Computed values

* Mn₂FeCo (P4/mmm, tetragonal): r²SCAN volume 12 Å³ per atom
* Ti₂Co₃RhSn₂ (Pn-3m, cubic): r²SCAN volume 14 Å³ per atom
* TiNbVAl (F-43m): r²SCAN volume 16 Å³ per atom
* Ba₅CAs₂ (I4₁/a, tetragonal): r²SCAN volume 47 Å³ per atom
* BaLaNbO₅ (P1, triclinic): r²SCAN volume 15 Å³ per atom
* Sr₂Cu₃Co₂N₃ (Pmmm, orthorhombic): r²SCAN volume 16 Å³ per atom
* chalcopyrite MgSiN₂: r²SCAN volume 11 Å³ per atom
* MgNb₂RuSe₆ (P2/m, monoclinic): r2SCAN+rVV10 volume 20 Å³ per atom
* NbCrGe (P-62m, hexagonal): r²SCAN volume 16 Å³ per atom
* Au₂Ga₂SiO₄ (P-1, triclinic), spin polarization neglected: r²SCAN volume 15 Å³ per atom
* In₂CrO₃ (P2₁/c, monoclinic): r2SCAN+U volume 15 Å³ per atom
* CuMn₂Te₂ (P4mm, tetragonal): r²SCAN volume 22 Å³ per atom
* NiHf2O5 (Pc): r2SCAN+U volume 12 Å³ per atom
* Ti₃CrRu₈GaGe₃ (Pm-3m, cubic): r²SCAN volume 14 Å³ per atom
* La₃AcAl₄O₁₂ (Cmmm, orthorhombic): HSE06 volume 11 Å³ per atom
* CoPt₃ (Pm-3m, cubic): r²SCAN volume 14 Å³ per atom [experiment: volume 14.06 Å³/atom (diffraction)]